Calculated properties

| Formula | Space group | Case | Functional | Remark | Result | experimental value |
|---|---|---|---|---|---|---|
| ordered In0.8Ga0.2P0.2As0.8 | I4mm, No. 107 | - | GGA-PBEsol | - | density of states within about 0.2 eV of the Fermi level 0.540 states/eV per atom | - |
| ordered MoS1.75Se0.25 | Cm, No. 8 | - | PET-OMAD-S+D3(BJ) (machine-learned potential) | - | shear modulus (Hill average) 49.52 GPa; Young's modulus (Hill average) 122.7 GPa; Poisson's ratio (Hill average) 0.239 | - |
| GaP | - | - | GFN1-xTB (tight binding) | - | volume 22.5 Å³ per atom | volume 20.24 Å³/atom (diffraction) |
| TiLi3 | Pm-3m, No. 221 | - | GGA-PBEsol | - | density 1.619 g/cm³; mean distance to the nearest neighbour 2.920 Å; lattice constant a 4.130 Å; mean distance from the Li site to its 12 nearest neighbours 2.920 Å | - |
| ordered Ga0.125Al0.875N | P3m1, No. 156 | (0001) in-plane biaxial strain of -1.5% | GGA-PBE | - | volume 10.5 Å³ per atom | - |
| ScNbO4 | P-4m2, No. 115 | pressure: 3 GPa | GGA-PBEsol | without LO-TO splitting | highest zone-center phonon frequency 670 cm⁻¹ | - |
| hcp Cd | P63/mmc, No. 194 | - | AM05 | without LO-TO splitting | highest zone-center phonon frequency 96 cm⁻¹ | - |
| B4N3P | Cm | +3.6% shear strain between [010] and [100] | r²SCAN | - | computed band gap 1.66 eV | - |
| Al2B3N3P2 | Cm, No. 8 | pressure: 5 GPa | GGA-PBE | - | volume 10.0 Å³ per atom | - |
| GeCSi6 | R3, No. 146 | (0001) in-plane biaxial strain of -2% | GFN1-xTB (tight binding) | - | density of states within about 0.2 eV of the Fermi level 0.238 states/eV per atom; energy relative to the unstrained cell 6.088 meV/atom; mean in-plane stress, positive in tension -2.780 GPa | - |
| ordered Si2.5Ge0.5C2 | P3m1, No. 156 | pressure: 12 GPa | GGA-PBEsol | doubtful: the cell's symmetry or starting geometry may have kept it from a lower structure | change in volume -10.29 % | - |
| CoAgSi2 | Pmn21 | - | revTPSS | - | computed band gap 0.00 eV | - |
| MnFe2Pd3 | P2/m, No. 10 | - | PET-OMat-S (machine-learned potential) | - | lowest optical phonon at the zone centre (negative if imaginary) 56.88 cm⁻¹ | - |
| ordered Zn0.5Hg0.5I2 | P-4m2, No. 115 | (001) in-plane biaxial strain of +1.2% | HSE06@PBE | - | computed band gap 2.45 eV | - |
| ordered Ge0.5Sn0.5Se2 | - | 2D sheet, in-plane strain: +1.6%, biaxial | HSE | - | computed band gap 1.02 eV | - |
| W2MoCrC4 | Cm, No. 8 | - | PET-OMat-S (machine-learned potential) | - | formation energy -0.11 eV per atom | - |
| SnS2 | - | 2D sheet, uniaxially strained by +0.8% along a shortest lattice vector | HSE06@PBE | - | electron affinity 5.07 eV | - |
| Ta4Ti3C7 | Cm, No. 8 | (001) in-plane biaxial strain of -1% | GGA-PBEsol | - | density of states within about 0.4 eV of the Fermi level 0.293 states/eV per atom; energy relative to the unstrained cell 4.833 meV/atom; mean in-plane stress, positive in tension -6.886 GPa | - |
| LuCrB4 | Pbam | - | GGA-PBE | - | formation energy -0.71 eV per atom | - |
| KCoF3 | P4/mmm | - | DFT-LDA | - | largest spin moment on one atom 2.591 μB | ordered moment 3.33 μB (powder, for Co, neutron diffraction) |
| orthorhombic NiSi | Pnma, No. 62 | pressure: 15 GPa | PBE+rVV10L | - | density of states within about 0.2 eV of the Fermi level 0.224 states/eV per atom | - |
| ordered Mg0.5Cd0.5S0.5Se0.5 | Pmm2, No. 25 | - | GGA-PBE | - | computed band gap 1.71 eV | - |
| B2AlSb3 | P3m1, No. 156 | - | PET-MAD-S 1.6 (machine-learned potential) | - | lowest optical phonon at the zone centre (negative if imaginary) 39.00 cm⁻¹ | - |
| SnCSi2O8 | Pmmm | - | GGA-PBE | - | density 5.030 g/cm³; mean distance to the nearest neighbour 1.749 Å; lattice constant a 2.865 Å; lattice constant b 5.847 Å; lattice constant c 6.204 Å; mean distance from the C site to its 6 nearest neighbours 1.748 Å | - |